DFT results

We ran MS2 on vysotskite (palladium monosulfide) (space group P4_2/m, #84) and found that its atomic volume is 17 A^3/atom. In experiments on it, the volume is 17.07 Å³/atom (diffraction). When B2 rhodium aluminide (space group Pm-3m, #221) is calculated with PBE, the atomic volume is 14 A^3/atom. When Co4Nb2O9 (space group P-3c1) is calculated with r2SCAN+U, the lattice parameter a is 5.183 Å and the cell parameter along the c axis is 14.096 Å. Experiment gives it a = 5.174, c = 14.146 Å (297 K, diffraction). When the Pd-Ga compound Pd2Ga (space group Pnma, #62) is calculated with r2SCAN+D4, the lattice parameter a is 5.510 Å, the cell length b is 4.047 Å and the cell parameter along the c axis is 7.776 Å. Measurements on Pd2Ga (Pnma) find a = 5.483, b = 4.056, c = 7.786 Å (295 K, diffraction, on the paper's own axes). We ran rVV10 on rock-salt calcium monotelluride (space group Fm-3m, #225) and found that its atomic volume is 33 A^3/atom. As measured, it has a volume of 31.93 Å³/atom (diffraction). We ran r2SCAN+rVV10 on yellow-phase caesium tin iodide and found that its atomic volume is 43 A^3/atom. When CsSnI3 (Pnma) is measured, the volume is 43.59 Å³/atom (300 K, diffraction). We ran LDA on tetragonal strontium tungsten oxide and found that its atomic volume is 14 A^3/atom. When fluorite-type lutetium dihydride (space group Fm-3m, #225) is calculated with vdW-DF-cx, the formation energy per atom is -0.7 eV/atom. Measurements on LuH2 (Fm-3m) find a formation enthalpy of -208 kJ/mol. We ran PBEsol on orthophosphoric acid (space group P2_1/c, #14) and found that its calculated minimum direct band gap is 6.04 eV. When Cr5Si3 (space group I4/mcm) is calculated with PET-OMATPES (a learned potential that was trained on r2SCAN), at its own relaxed structure and not DFT's, the formation energy per atom is -0.3 eV/atom. In the lab, it shows a formation enthalpy of -64 kcal/mol (298 K). When tetragonal bismuthyl iodide (space group P4/nmm, #129) is calculated with rev-vdW-DF2, the lattice parameter a is 4.015 Å and the cell parameter along the c axis is 9.234 Å. In experiments on it, a = 4.018, c = 9.168 Å (tetragonal). We ran optB86b-vdW on zinc-blende GaP (space group F-43m) and found that its ω_TO(Γ) is 350 cm^-1. In the lab, it shows a zone-centre TO phonon of 367 cm⁻¹ (300 K). We ran HSE06, corrected for spin-orbit coupling on HgCl (space group I4/mmm) and found that its calculated minimum direct band gap is 4.40 eV. When vacancy-ordered double perovskite Cs2SnBr6 (space group Fm-3m) is calculated with HSEsol, the atomic volume is 35 A^3/atom. We ran HSE06 on B11 TiAu and found that its formation energy per atom is -0.4 eV/atom. We ran optB86b-vdW on the Ce-Co-In compound CeCoIn5 (space group P4/mmm, #123) and found that its formation energy per atom is -0.3 eV/atom. When NaV2O4 (sodium vanadium oxide) (space group C2/c, #15) is calculated with rVV10, the spin moment at the V site is 1.05 Bohr magnetons. When rutile-type manganous fluoride is calculated with PET-OMat, Reuss's bound at 300 K, on a structure that the potential relaxed and DFT didn't, the bulk elastic modulus is 78 GPa. When MnF2 (P42/mnm) is measured, the bulk modulus is 88.3 GPa (rutile, single crystal, 293 K, from measured elastic constants, ultrasonic light diffraction). When cubic perovskite barium iridium trioxide is calculated with HSE06, the net magnetic moment μ is 0.2 Bohr magnetons per atom. In the lab, BaIrO3 (9R, C2/m) shows a saturation moment per atom of 0.006 μB (single crystal, weak ferromagnetism, approximate, below Tc). When KOs2O6 (space group Fd-3m) is calculated with PBE+D3, the longitudinal elastic wave velocity is 6.06 km/s, the transverse speed of sound is 3.54 km/s and the Debye characteristic temperature is 478 K. Measurements on it find a Debye temperature of 280 K (β-pyrochlore). When CsCeCdSe3 (cesium cerium cadmium selenide) (space group Cmcm, #63) is calculated with PBE, the lattice parameter a is 4.447 Å, the cell length b is 16.303 Å and the cell parameter along the c axis is 11.537 Å. As measured, CsCeCdSe3 (Cmcm) has a = 4.388, b = 15.758, c = 11.424 Å (153 K, diffraction, on the paper's own axes). When wurtzite beryllium monoxide (space group P6_3mc, #186) is calculated with HSEsol, the calculated minimum direct band gap is 9.68 eV. In experiments on it, the band gap is 10.59 eV (ground-state structure, not zinc-blende; at Γ). When platinum(IV) selenide (space group P-3m1, #164) (r2SCAN-optimized structure) is calculated with DD-r2SCANH with spin-orbit coupling, the calculated band-gap energy is 0.8 eV. When PtSe2 (1T, P-3m1) is measured, the band gap is 0.62 eV (film, bilayer, scanning tunneling spectroscopy). When TlAsS2 (space group P21/c) is calculated with r2SCAN+D3, the formation energy per atom is -0.3 eV/atom. We ran r2SCAN on Rh (space group Fm-3m) and found that its isotropic modulus of rigidity is 162 GPa, its E_iso is 409 GPa, its aggregate Poisson's ratio is 0.260, its C11 is 447 GPa, its C12 is 202 GPa and its C13 is 202 GPa. Experiment gives it a shear modulus of 153 GPa, a Young's modulus of 372 GPa (298 K), a Poisson's ratio of 0.26 (fcc, 298 K, annealed), a C11 of 413 GPa (single crystal) and a C12 of 194 GPa (single crystal). We ran MS2 on LiV3O8 (space group P21/m) and found that its formation energy per atom is -2.4 eV/atom. When AgIO3 (space group Pca21) is calculated with vdW-DF3-opt2, the formation energy per atom is -0.4 eV/atom. Experiment gives it a formation enthalpy of -171.1 kJ/mol, or -0.3547 eV/atom (298 K). When Cu2ZnSnS4 (space group I-4) is calculated with r2SCANh, the calculated band-gap energy is 1.2 eV. When the Nb-Au compound NbAu2 (space group P6/mmm, #191) is calculated with revPBE, the atomic volume is 18 A^3/atom. Experimentally, it has a volume of 16.69 Å³/atom (diffraction). We ran r2SCAN on barium pentatitanate (space group P2_1/c, #14) and found that its lattice parameter a is 7.545 Å, its cell length b is 14.091 Å, its cell parameter along the c axis is 9.939 Å and its beta is 130.28 degrees. When rock-salt potassium bromide (space group Fm-3m, #225) is calculated with LDA, the atomic volume is 32 A^3/atom. In the lab, KBr (Fm-3m) shows a volume of 35.94 Å³/atom (diffraction). When tolbachite (CuCl2) (space group C2/m) is calculated with revPBE+D3, the calculated band-gap energy is 0.5 eV.